First-principles data

| Compound | Symmetry | Case | Theory | Volume [Å³/atom] | expt. |
|---|---|---|---|---|---|
| rutile-type ruthenium dioxide | - | (110) plane strained biaxially by +1.5% | PBEsol | 10.5 | unstrained RuO2 (P42/mnm): volume 10.46 Å³/atom (diffraction) |
| half-Heusler HfRhAs | F-43m | - | SCAN | 18.0 | - |
| lithium indium oxide | I-42d | - | MACE-MPA-0 (machine-learned potential) | 13.4 | - |
| Nb2 Ni1 Si2 | P4/mbm | - | r²SCAN-L | 14.4 | - |